First-principles data

| Crystal | Symmetry | Case | experiment | Functional | Volume [Å³ per atom] |
|---|---|---|---|---|---|
| tetragonal PbTiO3 | P4mm | - | volume 12.66 Å³/atom (90 K, diffraction) | PBEsol | 12.6 |
| SnGeSb$_{4}$Te$_{8}$ | R$\bar{3}$m | at 4.5 gigapascals | - | rev-vdW-DF2 | 29.1 |
| SiO$_{2}$ (silicon(IV) oxide) | C2 | - | SiO2 (P3221): volume 12.56 Å³/atom (diffraction) | BKS (force field) | 17.6 |
| Ga$_{3}$ScO$_{6}$ | Cm | - | - | MACE-MPA-0 (machine-learned potential) | 10.9 |